First-principles data

DFT-PBEsol run on Ti4CN3 (P4/mmm, No. 123) finished: second-order elastic constant C33 = 625.0 GPa, second-order elastic constant C44 = 184.3 GPa, ν (Hill average) = 0.212, longitudinal wave velocity of the polycrystalline aggregate = 10.26 km s⁻¹, aggregate shear-wave velocity VS = 6.202 km s⁻¹, θD from the mean sound velocity = 965.5 K
DFT-PBE run on GaAl2N3 (Cm, No. 8) finished: calculated maximum gap around the Fermi energy = 3.140 eV, calculated occupied-unoccupied gap = 3.140 eV [experimental value: GaAl2N3 (alloy, P63mc): band gap 4.87 eV (film, optical transmittance and reflectance)]
DFT-PBEsol run on TiP(11-20) surface (P6_3/mmc, No. 194), 3.5 Å film finished: electron work function = 4.97 eV
DFT-PBEsol run on ordered Sc0.5Al0.5N(010) surface (Pmmn, No. 59), 8.7 Å film finished: surface formation energy = 1.17 J/m^2